Calculated properties

BaCaTi2O6 (P4/mmm), -1% strain applied along the [001] axis
functional: PBEsol
electron effective mass: 0.55 m_0

NbSnSe2Te2 (P2/m)
functional: rev-vdW-DF2
volume: 27.6 Å3/atom

Ta2AsP (Imm2), biaxially strained by -0.8% in the (100) plane
functional: PBEsol
longest Ta–neighbour distance in the first coordination sphere: 2.584 Å
strain perpendicular to the (100) plane: 0.702 %

HfZr3O8 (C222)
functional: r2SCAN
remark: doubtful: it includes the strain energy of another functional's geometry
formation energy: -3.71 eV per atom

NbHf3O8 (C222)
functional: SevenNet-l3i5 (machine-learned potential)
compression modulus: 180 GPa

Rh3Ge (Pm-3m), in the Pd3Ge lattice
functional: revTPSS
density of states within about 0.2 eV of the Fermi energy: 1.312 states/eV per atom
mean Fermi speed: 2.196 10⁵ m/s

ZrTa2Ge2Si4 (C2)
functional: PBEsol
remark: doubtful: it includes the strain energy of another functional's geometry
formation energy: -0.53 eV per atom

LiLaSn2O6 (Fm-3m)
functional: MACE-MPA-0+D3(BJ) (machine-learned potential)
frequency of the lowest Γ-point optical mode (negative values denote imaginary frequencies): -251.6 cm^-1

CoGe2 (Cmce), +0.5% biaxial strain in the (001) plane
functional: PBE
density of states within about 0.4 eV of the Fermi energy: 0.410 states/eV per atom

InAl2P2As (I-4m2)
functional: HSE06@PBE
calculated Eg (direct): 2.488 eV

H-LaBO3 (P21/m)
functional: RPBE
calculated Eg (direct): 4.225 eV

LaAlSi (I41md), in the LaAlGe lattice
functional: revTPSS
remark: doubtful
density of states within about 0.2 eV of the Fermi energy: 0.175 states/eV per atom

InSbTe3, sheet, +3% biaxial strain in its plane
functional: r2SCAN
work function Φ: 5.28 eV

cubic PbHfO3 (Pm-3m), geometry optimized under 4 GPa from a Pmmm cell
functional: PET-OMat-S (machine-learned potential)
volume: 14.0 Å3/atom
measured: PbHfO3 (Pbam) at ambient pressure: volume = 14.12 Å³/atom (diffraction)

GaBNP (P3m1), at 6 GPa
functional: LDA
density of states within about 0.2 eV of the Fermi energy: 0.160 states/eV per atom
mean Fermi speed: 11.96 10⁵ m/s

HfTa3O8 (R-3), P = 3 GPa
functional: r2SCAN
calculated Eg: 0.00 eV